First-principles data

Compound & Symmetry & System & Functional & Remark & Result & experiment \\
\hline
MnZn$_{5}$ & No. 65 & - & DFT-r2SCAN & - & lowest optical phonon at the zone centre (negative if imaginary) 119.8 cm⁻¹ & - \\
Ca$_{4}$HfGe$_{3}$O$_{12}$ & No. 2 & - & DFT-r2SCAN & - & static dielectric constant 22 & - \\
RbIrTe$_{2}$ & No. 194 & - & SCAN & - & hole mass (harmonic mean over directions) 1.315 m_e & - \\
Ti$_{2}$SnPtS$_{8}$ & No. 156 & - & rVV10 & - & bulk modulus 43 GPa & - \\
Ag$_{2}$CdSiS$_{4}$ & No. 121 & - & DFT-PBEsol & - & mean electron effective mass 0.17 m_e & - \\
cubic PbTiO$_{3}$ & No. 221 & - & PET-MAD-S 1.6 (machine-learned potential) & - & volume 12 Å³/atom & PbTiO3 (P4mm): volume 12.67 Å³/atom (158 K, diffraction) \\
A15 Ta3Au & Pm-3n & -0.5% uniaxial strain along [001] & DFT (LDA) & - & density of states within about 0.2 eV of the Fermi level 1.426 states/eV per atom & - \\
HfPtRhIn & No. 216 & - & DFT-r2SCAN & - & density 14.23 g/cm³; mean distance to the nearest neighbour 2.819 Å; lattice constant a 6.511 Å; mean distance from the Pt site to its 8 nearest neighbours 2.819 Å & - \\
MoAs$_{2}$ & No. 12 & shear strain of +4.5% between the [001] and [010] directions & HISS & - & density of states within about 0.2 eV of the Fermi level 0.126 states/eV per atom; energy relative to the unstrained cell 6.833 meV/atom; shear stress 2.981 GPa & - \\
FeB-type TiSi & - & shear strain of +1.12% between the [100] and [010] directions & MGGAC & - & calculated band gap 0.0 eV & unstrained TiSi (Pnma): band gap 0 eV (metallic, no gap) \\
Cd$_{2}$MgSe$_{2}$Te & No. 71 & - & DFT (LDA) & - & volume 23 Å³/atom & - \\
L12 Pt$_{3}$In & - & +1.5% uniaxial strain parallel to [111] & optB88-vdW & - & density of states within about 0.2 eV of the Fermi level 0.817 states/eV per atom; mean Fermi velocity 3.719 10⁵ m/s; energy relative to the unstrained cell 2.405 meV/atom; uniaxial stress, positive in tension 2.986 GPa & - \\
K$_{2}$AcLaTe$_{4}$ & No. 10 & - & MACE-MPA-0 (machine-learned potential) & without LO-TO splitting & highest zone-center phonon frequency 128 cm-1 & - \\
PtGe$_{3}$S$_{4}$Se$_{2}$Te$_{2}$ & No. 1 & - & B3PW91 & doubtful & calculated smallest direct gap 1.118 eV & - \\
Sc$_{3}$Ni$_{2}$Hg & No. 123 & cell parameters taken from Sc$_{3}$Ni$_{2}$Zn & DFT-r2SCAN & - & density of states within about 0.2 eV of the Fermi level 0.656 states/eV per atom & - \\
GeSSe & No. 11 & - & rVV10 & - & density of states within about 0.2 eV of the Fermi level 0.178 states/eV per atom; shear modulus (Hill average) 18.50 GPa; Young's modulus (Hill average) 47.76 GPa; Poisson's ratio (Hill average) 0.291 & - \\